GGA-PBE predicts that Sb5As3 in Cm has a mean distance from the As site to its 6 nearest neighbours of 3.105 Å.
GW (G₀W₀@PBE) predicts that cubic gallium phosphide has a calculated band gap of 2.11 eV. In the lab, it shows a band gap of 2.24 eV (sphalerite, 298 K).
GGA-PBE gives titanium orthosilicate (TiSiO4) in F-43m (remark: without LO-TO splitting) a highest zone-center phonon frequency of 1045 cm⁻¹.
DFT-LDA gives Zn4CdSe5 in I-4m2 (+2.4% biaxial strain in the (001) plane) a mean electron effective mass of 0.07 electron masses.
DFT-LDA predicts that Sn2Ni2CuAg3 in Pm has a density of states within about 0.2 eV of the Fermi level of 0.441 states/eV per atom.
GGA-PBE predicts that AlGa2Sb3 in I-4m2 has an elastic constant C33 of 73.66 GPa, an elastic constant C44 of 36.19 GPa, a Poisson's ratio (Hill average) of 0.241, a Vickers hardness (empirical estimate) of 4.403 GPa, a longitudinal speed of sound in a polycrystal of 4.173 km/s and a transverse speed of sound in a polycrystal of 2.437 km/s.
revPBE gives NbAlCr2Se6 in R3 (+1.5% biaxial strain in the (0001) plane, other dimensions held) a net magnetic moment of 0.40 μB per atom.
HSEsol predicts that GeTiO3 in Pm-3m has a calculated band gap of 3.12 eV.
GGA-PBEsol predicts that Al3PAs2 in P3m1 has a bulk modulus of 77 GPa.
r2SCAN meta-GGA gives LaCu2 in P6/mmm (at 2 GPa) a density of states within about 0.2 eV of the Fermi level of 0.562 states/eV per atom and a mean Fermi velocity of 5.804 10⁵ m/s.
SevenNet-l3i5 (machine-learned potential) predicts that Y2GeSiO7 in Cm (-0.5% biaxial strain in the (010) plane) has an energy relative to the unstrained cell of 0.443 meV/atom and a mean in-plane stress, positive in tension of -1.011 GPa.
GGA-PBE gives Li2TiMoO6 in R3 a lowest optical phonon at the zone centre (negative if imaginary) of 153.2 cm⁻¹, a mean electronic relative permittivity of 5.767, a long-wavelength refractive index (mean over directions) of 2.401 and a birefringence (extraordinary less ordinary index) of -0.124.
PBE+D3(BJ) gives Mo3WS8 in Pmm2 (+2.4% biaxial strain in the (010) plane) a mean electron effective mass of 0.62 electron masses.
r2SCAN meta-GGA predicts that a two-dimensional (2D) nanosheet of GeSnS2Se2 (+2.4% uniaxial strain along a shortest lattice vector) has a transverse strain in the plane of -0.654 %.
GGA-PBEsol predicts that Ni4SiV3 in Pm has a formation energy of -0.26 eV per atom.
DFT-LDA gives Sb16Te3 in R-3m (+3% biaxial strain in the (0001) plane, other dimensions held) a density of states within about 0.4 eV of the Fermi level of 0.201 states/eV per atom.
GGA-PBE gives InB7P5As3 in Cm a volume of 14.1 Å³ per atom.
GGA-PBE gives FeBiSb in P21/c a formation energy of 0.12 eV per atom.
GGA-PBEsol gives LuYLa4O9 in Cm (+0.5% biaxial strain in the (100) plane) (remark: doubtful) a hole mass (harmonic mean over directions) of 2.697 m_e.
rev-vdW-DF2 gives SnTiS2Se2 in P3m1 a lattice constant a of 3.630 Å, a lattice constant c of 11.88 Å, a density of 4.762 g/cm³ and a mean distance to the nearest neighbour of 2.559 Å.
MACE-MPA-0 (machine-learned potential) gives PbHg2ZnTe4 in Pmm2 a volume of 38.0 Å³ per atom.
r2SCAN meta-GGA predicts that wurtzite indium nitride in P63mc (+1% biaxial strain in the (11-20) plane) has an energy relative to the unstrained cell of 2.051 meV/atom and a mean in-plane stress, positive in tension of 2.261 GPa.
GGA-PBEsol predicts that Hf6C5 in C2/m has a volume of 13.4 Å³ per atom.
r2SCAN meta-GGA predicts that wurtzite GaSb in P63mc (-1.5% uniaxial strain along [11-20]) (remark: doubtful: the cell may not be fully relaxed) has an energy relative to the unstrained cell of 2.110 meV/atom and a uniaxial stress, positive in tension of -1.318 GPa.
WC gives W2Se3Te in P3m1 a calculated band gap of 0.52 eV.
GGA-PBEsol predicts that GeSi3O8 in C2 (remark: without LO-TO splitting) has a highest zone-center phonon frequency of 1157 cm⁻¹.
PBEsol+D4 gives trigonal tellurium (-4.5% uniaxial strain along [1-100], other dimensions held) an energy relative to the unstrained cell of 14.97 meV/atom and a uniaxial stress, positive in tension of -3.710 GPa.
r2SCAN meta-GGA gives TiSi2C3 in P3m1 a hole mass (harmonic mean over directions) of 0.553 m_e.
PBE+U gives NiMnF4 in Cmmm (-0.8% uniaxial strain along [100]) a volume of 12.4 Å³ per atom.
r2SCAN meta-GGA predicts that Cu2Ni in I4/mmm (on the lattice of PtCu2) has a mean Fermi velocity of 4.562 10⁵ m/s.
r2SCAN meta-GGA predicts that open-framework Si (Si24) in Cmcm has a transverse speed of sound in a polycrystal of 4.937 km/s and an elastic Debye temperature of 584.5 K. When Si (Fd-3m) is measured, the transverse speed of sound is 5.84 km/s. When Si (diamond, Fd-3m) is measured, the Debye temperature is 640 K (300 K).
GW (G₀W₀@PBE) predicts that FeSi-type ruthenium monosilicide in P213 (-0.75% biaxial strain in the (001) plane) (remark: doubtful: the step to a band edge, which was taken from another method's bands, may not hold here) has a calculated smallest direct gap of 0.541 eV. When unstrained RuSi (P213) is measured, the band gap is 0.31 eV (activated resistivity).